First-principles data

With r2SCAN+rVV10, we obtain for orthorhombic ZnSb in Pbca a ΔEf of -0.1 eV per atom. As measured, it has a formation enthalpy of -3.6 kcal/mol, or -0.0781 eV/atom (298 K).
With rev-vdW-DF2, we obtain for tetragonal LiLuF4 a ΔEf of -3.8 eV per atom.
With revTPSS, we obtain for MnPSe3 in R-3 (remark: it relaxed far from the starting structure) a ΔEf of -0.3 eV per atom.
Calculations on Ba2ZnV2O8 in P21/c with B3LYP yield a ΔEf of -2.9 eV per atom.
Calculations on orthorhombic GeSe with DFT-HSE06 yield a ΔEf of -0.2 eV per atom. Experiment gives it a formation enthalpy of -50.3 kJ/mol (298.15 K).
Calculations on BaZnP2O7 in P-1 with DFT-HSE06 yield a ΔEf of -2.5 eV per atom.
Calculations on BaMn2P2 in I4/mmm with LAK yield a ΔEf of -1.0 eV per atom.
With optB88-vdW, we obtain for Heusler Co2TiSn in Fm-3m a ΔEf of -0.4 eV per atom. When it is measured, the formation enthalpy is -154 kJ/mol (powder, 298 K, high-temperature direct synthesis calorimetry).
Calculations on Ga2Sn2S5 in Pna21 with vdW-DF-cx yield a ΔEf of -0.6 eV per atom.
With revPBE+D3, we obtain for CsCl-type ZrRu a ΔEf of -0.7 eV per atom. Measurements on it find a formation enthalpy of -150 kJ/mol (calorimetry).
With r2SCAN+D3, we obtain for LaCu2 in P6/mmm a ΔEf of -0.2 eV per atom.
With revPBE, we obtain for BaGd2ZnO5 in Pnma a ΔEf of -2.7 eV per atom.
Calculations on lawrencite (FeCl2) with HSE06+D3 (remark: D3 may have made this false) yield a ΔEf of -1.4 eV per atom. As measured, FeCl2 (R-3m) has a formation enthalpy of -342.3 kJ/mol (298 K).
Calculations on Ti2GeC MAX phase with PBE+D3 yield a ΔEf of -0.9 eV per atom.
With r2SCAN+D4, we obtain for CeRu4Sb12 in Im-3 a ΔEf of -0.4 eV per atom.
Calculations on Ti2Ga in P63/mmc with BEEF-vdW yield a ΔEf of -0.4 eV per atom. Experimentally, Ti2Ga (P63/mmc) has a formation enthalpy of -117 kJ/mol (powder, 298 K, direct synthesis calorimetry).